G₀W₀@r2SCAN predicts that tetragonal PbTiO3 has a computed G0W0 band gap of 3.35 eV. G₀W₀@r2SCAN gives ZnAl2Se4 (I-4, #82) (atoms: as cut) a computed G0W0 band gap of 3.97 eV. Experimentally, it has a band gap of 3.52 eV (13 K, optical energy gap). G₀W₀@r2SCAN gives Pb3Mg4TiO12 (P1, #1) a computed G0W0 band gap of 2.92 eV.